First-principles data

[DFT-HSE06] InGa3AlN5 (R3m), +0.8% biaxial strain in the (0001) plane: calculated direct gap E_g,dir = 1.969 eV, E_strain = 1.939 meV/atom, average in-plane stress (tensile positive) = 3.209 GPa
[HSE06+D3] BiSeCl (bismuth selenide chloride) (No. 186), keeping the BiSeBr lattice: calculated direct gap E_g,dir = 2.186 eV
[DFT-HSE06] Si2CSn (Fmm2), +3.6% biaxial strain in the (001) plane: calculated direct gap E_g,dir = 0.184 eV
[DFT (LDA)] AlB₃N₄ (No. 115): calculated direct gap E_g,dir = 3.370 eV
[TPSS] BrF₂Na (No. 194), at a pressure of 12 GPa: calculated direct gap E_g,dir = 1.180 eV
[DFT-HSE06] L21 AlFe₂Ta, +2.4% (110) biaxial strain, out-of-plane dimension fixed: calculated direct gap E_g,dir = 1.615 eV
[r2SCAN+D3(BJ)] 3R-tungsten(IV) sulfide, under uniaxial strain of -0.8% in the [11̄00] direction: calculated direct gap E_g,dir = 2.020 eV [experiment: unstrained WS2 (3R, R3m): smallest direct gap 2.06 eV (77 K, A exciton transition energy, exciton binding not added)]
[DD-RSH-CAM] AgGa₂NaS₄ (No. 82): calculated direct gap E_g,dir = 3.611 eV
[DFT-HSE06] Na₂SeSnTe₃Zn (No. 8): calculated direct gap E_g,dir = 1.102 eV
[GW (G0W0 from r2SCAN)] Cd₆MgSe₅Te₂ (No. 160): calculated direct gap E_g,dir = 1.058 eV
[PBE0-1/3] S₂Sb₂Se (No. 166), (0001) biaxial strain, ε = -1.5%: calculated direct gap E_g,dir = 1.895 eV [experiment: S2Sb2Se (alloy, Pnma): band gap 1.42 eV (film, optical transmission)]
[DFT-HSE06] AlIn₂N₆Sc₃ (No. 38): calculated direct gap E_g,dir = 2.008 eV
[HISS] Zn2Hg4Se5Te (P3m1): calculated direct gap E_g,dir = 0.179 eV
[HSE06+D3] GaCl3 (P-1): calculated direct gap E_g,dir = 5.834 eV
[DFT-r2SCAN] BeMg₃S₂Se₂ (No. 160): calculated direct gap E_g,dir = 3.217 eV
[HISS] As₅BGa₂In₂ (No. 119), under uniaxial strain of +4.5% in the [110] direction: calculated direct gap E_g,dir = 0.721 eV, E_strain = 12.85 meV/atom, stress along the uniaxial loading direction (positive for tension) = 4.230 GPa
[DFT-HSE06] Cd₄S₂SeTe (No. 121): calculated direct gap E_g,dir = 1.567 eV
[r2SCAN0] AlIn₂N₃ (No. 164), (0001) biaxial strain, ε = -2.4%: calculated direct gap E_g,dir = 3.513 eV
[DFT-r2SCAN] AgAlSe₃Zn (No. 8): calculated direct gap E_g,dir = 1.220 eV
[DFT-r2SCAN] chalcopyrite zinc tin diarsenide (No. 122), under uniaxial strain of -1.6% in the [001] direction: calculated direct gap E_g,dir = 0.289 eV [experiment: unstrained ZnSnAs2 (I-42d): band gap 0.7 eV]
[PBEsol+D3] ordered GeS₀.₅Te₁.₅ (No. 8), (001) biaxial strain, ε = +0.8% (remark: doubtful: the gap is so narrow that the bands may be crossed or inverted): calculated direct gap E_g,dir = 0.132 eV
[DFT-PBEsol] wurtzite beryllium selenide (No. 186): calculated direct gap E_g,dir = 3.960 eV [experiment: BeSe (zincblende, F-43m): smallest direct gap 5.5 eV (direct gap at zone centre)]
[DFT-HSE06] NaZnP (P63/mmc): calculated direct gap E_g,dir = 2.002 eV
[DFT-HSE06] AlGa₃N₃P (No. 6), +1.6% axial strain along [100] at fixed cross-section: calculated direct gap E_g,dir = 0.629 eV, E_strain = 3.358 meV/atom, stress along the uniaxial loading direction (positive for tension) = 5.098 GPa
[DFT-r2SCAN] AgAs₂Ba₂Li (No. 187): calculated direct gap E_g,dir = 0.795 eV
[DFT-HSE06] Pt₃Si₃Ti₂Zr (No. 156), (0001) biaxial strain, ε = -2%: calculated direct gap E_g,dir = 2.232 eV
[DD-r2SCANH] Au₂Br₃IK₆ (No. 5): calculated direct gap E_g,dir = 5.269 eV
[AM05] AsB₄P₂Sb (No. 38), at a pressure of 5 GPa: calculated direct gap E_g,dir = 0.711 eV
[DD-RSH-CAM] Cl₄Rb₃Tl (No. 139), (100) biaxial strain, ε = -1.5%: calculated direct gap E_g,dir = 6.432 eV
[HISS] AgGaGeSe₄ (No. 82): calculated direct gap E_g,dir = 2.615 eV [experiment: Ag0.5Ga0.5Ge0.5Se2 (alloy, I-42d): band gap 1.85 eV (optical absorption)]
[DFT-HSE06] InScSe₃Zn (No. 63), +2% (010) biaxial strain, out-of-plane dimension fixed: calculated direct gap E_g,dir = 2.065 eV, E_strain = 5.739 meV/atom, average in-plane stress (tensile positive) = 1.745 GPa
[DFT-r2SCAN] LaSe₄Ta (No. 36): calculated direct gap E_g,dir = 0.296 eV